Simulation summary

Task: estimate the PET-MAD-S 1.6 (machine-learned potential) result for BaB2ZrO6 in R-3, No. 148.
Answer: mean atomic volume 13 A^3/atom
Experimentally, BaB2ZrO6 (R3c) has a volume of 13.07 Å³/atom (diffraction).

Task: estimate the PET-OMat-S (machine-learned potential) result for BaLaS2F in P4/nmm, No. 129.
Answer: mean atomic volume 27 A^3/atom

Task: estimate the TM result for V2PdN in R-3m.
Answer: mean atomic volume 12 A^3/atom

Task: estimate the LDA result for ZrVI6 in P-31m, No. 162 (at 4 GPa) (remark: not the ground state).
Answer: mean atomic volume 29 A^3/atom

Q: What does BEEF-vdW give for Ag2SiS3 in Cc, No. 9 (at 8 GPa)?
A: The mean atomic volume is 19 A^3/atom.

Q: What does HSE06 give for Cu2HgPbS2Se2 in Fmm2?
A: The mean atomic volume is 24 A^3/atom.

Q: What does PET-OMat-S (machine-learned potential) give for CaPtSiGe2 in I4mm?
A: The mean atomic volume is 19 A^3/atom.

Task: estimate the HSE06 result for Ba2OsBiO6 in R-3, No. 148 (-1.5% uniaxial strain along [1-100]) (remark: not the ground state; doubtful: the cells may differ in a second way, such as a distortion that only some of them made, so their differences needn't come from the stated change).
Answer: mean atomic volume 15 A^3/atom

Task: estimate the PBEsol result for Cd2AlBiO6 in R3, No. 146.
Answer: mean atomic volume 12 A^3/atom

Q: What does LDA give for SrYCuS3 in Cmcm, No. 63?
A: The mean atomic volume is 20 A^3/atom.

Q: What does MS1 give for In2AlAs3 in P-3m1, No. 164?
A: The mean atomic volume is 21 A^3/atom.

Task: estimate the vdW-DF3-opt2 result for TaSi in P-6m2, No. 187.
Answer: mean atomic volume 16 A^3/atom